According to GGA-PBEsol, Cu2CdGeS4 (space group C2) has a volume of 19.5 Å³ per atom. When Cu2CdGeS4 (Pmn21) is measured, the volume is 19.85 Å³/atom (diffraction). According to r²SCAN, Y3Au2Cu3 (space group P-62m) has a volume of 20.5 Å³ per atom. According to r2SCAN+rVV10, ReCl6 (space group P-31m) has a volume of 23.6 Å³ per atom. At the r2SCAN+D3(BJ) level, SiSSe (space group P2_1/c) (+2% [001] uniaxial strain) shows a volume of 25.2 Å³ per atom. According to r²SCAN, Y2C3N6 (space group C2/m) has a volume of 12.7 Å³ per atom. At the r²SCAN level, Zr5TaSi4 (space group P4/m) ((001) in-plane biaxial strain of +2.4%) shows a volume of 18.6 Å³ per atom. According to PET-OMat-S (machine-learned potential), Zr2TiBi (space group Cmcm) (-2.25% [001] uniaxial strain) (remark: doubtful: it relaxed to a cell whose proportions differ from the given one's by over 8%) has a volume of 23.0 Å³ per atom. According to HSE, Cd3PbTe4 (space group P-43m) has a volume of 38.4 Å³ per atom. At the MACE-MPA-0 (machine-learned potential) level, Cd2InSbO6 (space group R3) (+0.75% uniaxial strain along [0001]) shows a volume of 13.1 Å³ per atom. At the EAM (force field) level, khatyrkite (Al2Cu) shows a volume of 15.8 Å³ per atom. Experiment gives it a volume of 14.96 Å³/atom (diffraction). According to r2SCAN+D3(BJ), 1T-NbTe2 (space group P-3m1) (-0.8% uniaxial strain along [11-20]) has a volume of 26.8 Å³ per atom. Experiment gives unstrained NbTe2 (C2/m) a volume of 26.20 Å³/atom (diffraction). At the MS-PBEl level, Sc4Bi2PSe (space group P4/mmm) shows a volume of 23.7 Å³ per atom. At the r²SCAN level, SrCaNb2O6 (space group Pmn2_1) (+2.25% [010] uniaxial strain) shows a volume of 12.8 Å³ per atom. At the GGA-PBEsol level, NiFe (space group Pm-3m) shows a volume of 11.1 Å³ per atom. Experiment gives NiFe (P4/mmm) a volume of 11.49 Å³/atom (diffraction). At the r2SCAN-L level, YSn2 (space group P6/mmm) shows a volume of 27.0 Å³ per atom. At the GGA-PBEsol level, HgMn3S2Te2 (space group R3m) shows a volume of 26.0 Å³ per atom.